Computed values

* c-BN, +2% isotropic strain within the (111) plane: PBE0 theoretical smallest direct gap 10.85 eV; vs measured: BN (hexagonal (layered), P63/mmc): smallest direct gap 6.42 eV (film, 300 K, photocurrent excitation spectroscopy)
* AsCl3 (R-3), at 3 GPa: GW (G0W0@PBEsol) theoretical band gap 5.1 eV
* SrZrTeO6 (P312), at 9 GPa: DFT-PBEsol (remark: doubtful) hole mass (harmonic mean over directions) 1.376 m_e
* Fr<sub>2</sub>NiH<sub>4</sub> (I4/mmm, No. 139): DFT-r2SCAN volume 24 Å³/atom
* CaInAlSe<sub>4</sub> (I-4, No. 82), -1% isotropic strain within the (100) plane: DFT-HSE06 mean electron mass 0.29 m_e
* Rb<sub>4</sub>CuAgP<sub>2</sub> (Cm, No. 8): DFT-HSE06 volume 31 Å³/atom
* Ag<sub>2</sub>SnSe<sub>3</sub> (Cmc2<sub>1</sub>, No. 36), -4.5% (001) biaxial strain, out-of-plane dimension fixed: DFT-r2SCAN energy relative to the unstrained cell 37.22 meV/atom, mean in-plane stress, positive in tension -4.772 GPa
* Ca<sub>6</sub>In<sub>2</sub>O (Fm-3m, No. 225): SevenNet-l3i5 (machine-learned potential) longitudinal speed of sound in a polycrystal 4.046 km/s, transverse speed of sound in a polycrystal 2.314 km/s, elastic Debye temperature 253.9 K
* PtPdHgIn (Pmmm): WC theoretical band gap 0.0 eV
* La<sub>2</sub>RhIn<sub>4</sub>Pb<sub>2</sub> (I4/mmm, No. 139): DFT-HSE06 volume 27 Å³/atom
* SnCd<sub>3</sub>Se<sub>4</sub> (P2/c, No. 13): DFT-PBEsol volume 23 Å³/atom
* Na2Bi2O2SSe (P4mm): rev-vdW-DF2 volume 19 Å³/atom
* Fe4P5O13 (P-1): DFT-HSE06 (remark: not the ground state; doubtful: the cells may be in different spin or electronic states, so their differences needn't come from the stated change) net moment 0.8 μB/atom
* Ba<sub>2</sub>Li<sub>6</sub>In (P-3m1, No. 164), ε_[0001] = -3%, uniaxial: r²SCAN+D3(BJ)-ATM volume 28 Å³/atom
* Ge<sub>5</sub>Si<sub>4</sub>C (Imm2, No. 44), at 2.5 gigapascals: PET-OMat-S (machine-learned potential) volume 19 Å³/atom
* ordered Cd<sub>0.8</sub>Hg<sub>0.2</sub>O (I4/m, No. 87): DFT (LDA) (remark: doubtful: it includes the strain energy of another functional's geometry) energy of formation -1.2 eV/atom
* Mg<sub>2</sub>Sc<sub>2</sub>O<sub>5</sub> (P6<sub>3</sub>/mmc, No. 194): SevenNet-l3i5 (machine-learned potential) shear modulus (Hill average) 54.76 GPa, Young's modulus (Hill average) 145.3 GPa, elastic constant C11 232.7 GPa, elastic constant C12 143.5 GPa, elastic constant C13 72.34 GPa, elastic constant C33 229.0 GPa
* Mg3Ni3P4 (P-43m): MACE-MPA-0 (machine-learned potential) shear modulus (Hill average) 26.19 GPa, Young's modulus (Hill average) 71.83 GPa, elastic constant C11 125.5 GPa, elastic constant C12 76.81 GPa, elastic constant C44 27.51 GPa, Poisson's ratio (Hill average) 0.371
* chalcopyrite CdGeAs2 (I-42d), -3.6% biaxial strain in the (100) plane: DFT-PBEsol volume 24 Å³/atom
* Au<sub>3</sub>Ge (Pm-3m, No. 221): PET-OMat-S (machine-learned potential) energy of formation 0.1 eV/atom
* BaMg<sub>2</sub>Au<sub>2</sub> (I4/mmm, No. 139): WC (remark: doubtful: it includes the strain energy of another functional's geometry) energy of formation -0.6 eV/atom
* C7H5IO2 (P21): r²SCAN+D3(BJ) (remark: doubtful) lattice constant a 4.078 Å, shortest distance from H to its first shell of neighbours 1.000 Å
* Sn<sub>3</sub>ZnS<sub>4</sub> (R-3m, No. 166): PET-MAD-S 1.6 (machine-learned potential) (remark: without LO-TO splitting) top optical phonon 254 cm-1
* RbKSc<sub>2</sub>S<sub>4</sub> (P-6m2, No. 187): DFT (LDA) theoretical band gap 1.5 eV
* gamma-PdCl<sub>2</sub> (P2<sub>1</sub>/c, No. 14): LDA (VWN) theoretical smallest direct gap 0.766 eV
* Rh<sub>4</sub>Zn<sub>3</sub>Bi (I4/mmm, No. 139): PET-MAD-S 1.6 (machine-learned potential) (remark: without LO-TO splitting) top optical phonon 212 cm-1
* YSiGe (P6/mmm, No. 191): DFT-r2SCAN energy of formation -0.5 eV/atom
* tetragonal InTe (I4/mcm, No. 140), -0.8% isotropic strain within the (100) plane: r²SCANh volume 33 Å³/atom; vs measured: unstrained InTe (Fm-3m): volume 29.22 Å³/atom (diffraction)
* ScCuZnAl (F-43m, No. 216): r²SCAN+rVV10 volume 15 Å³/atom
* PtPdGeSi (Pm, No. 6), ε_[001] = +2%, uniaxial: DFT (LDA) theoretical band gap 0.0 eV
* MgZn<sub>2</sub>O<sub>3</sub> (P3m1, No. 156), ε_[11-20] = +2.4%, uniaxial: optB88-vdW theoretical band gap 1.2 eV; vs measured: MgZn2O3 (alloy, P63mc): band gap 3.99 eV (film, optical transmission)
* Mg<sub>2</sub>SnO<sub>4</sub> (C2/m, No. 12), ε_[100] = -0.75%, uniaxial: RS-DDH theoretical band gap 5.2 eV